At the PBEsol+U level, LiFePO4 [I-4] (spins ferromagnetic) (remark: doubtful: the cell isn't fully relaxed) shows a magnetic moment per atom of 0.57 Bohr magnetons per atom. In the lab, LiFePO4 (orthorhombic olivine, Pnma) shows a saturation moment per atom of 0.6286 μB (single crystal, in a saturating field, 5 K, pulsed-field magnetization).
At the DFT (PBE) level, beta′-AgZn [Pm-3m] (+1.5% uniaxial deformation along [110]) (remark: doubtful: the k-mesh, or the interpolation on it, may be too coarse) shows a volume per atom of 16.2 Å^3/atom. In experiments on unstrained AgZn (Pm-3m), the volume is 15.72 Å³/atom (diffraction).
At the DFT (PBE) level, FeSb [P6_3/mmc] (remark: not the ground state) shows an electronic density of states near the Fermi level (within about 0.2 eV) of 1.169 states/eV per atom, an average electron speed at the Fermi level of 2.571 10⁵ m/s, an electron spin polarization in an energy window around E_F of -51.32 % and a largest atomic spin magnetic moment of 2.102 Bohr magnetons.
According to DFT (PBEsol), rock-salt TiC [Fm-3m] (at 6 GPa) has an electronic density of states near the Fermi level (within about 0.2 eV) of 0.148 states/eV per atom.
According to DFT (PBEsol), BaSi2 [P6/mmm] has a formation energy per atom of -0.41 eV atom⁻¹. Measurements on BaSi2 (Pnma) find a formation enthalpy of -36.6 kcal/mol (298 K).
According to mBJ, Li2SbBiO6 [R3] (remark: doubtful) has an orientationally averaged effective hole mass (harmonic average) of 3.711 m_e.
At the SevenNet-l3i5 (machine-learned potential) level, NaCuO2 [Cmc2_1] shows a volume per atom of 12.4 Å^3/atom. Experiment gives NaCuO2 (C2/m) a volume of 11.45 Å³/atom (diffraction).
According to DFT (PBE), Cd2BiAsS6 [P-31m] (P-31m-type order, 33% pairs of dissimilar atoms) has a volume per atom of 25.5 Å^3/atom.